Simulation summary

| formula | space group | case | theory | average volume per atom [Å³/atom] | measured |
|---|---|---|---|---|---|
| WPtS$_{2}$Se$_{2}$ | P-3m1 | - | PBE+D3(BJ) | 19.0 | - |
| In$_{2}$GaAlO$_{6}$ | R3 | - | SevenNet-0 (machine-learned potential) | 11.2 | - |
| hexagonal diamond Si | P6$_{3}$/mmc | - | PET-OMat-S (machine-learned potential) | 20.4 | Si (Fd-3m): volume = 20.02 Å³/atom (diffraction) |
| Ga$_{2}$Al$_{2}$SbAs$_{3}$ | Amm2 | uniaxial strain ∥ [010]: +1.5% | GFN1-xTB (tight binding) | 24.0 | - |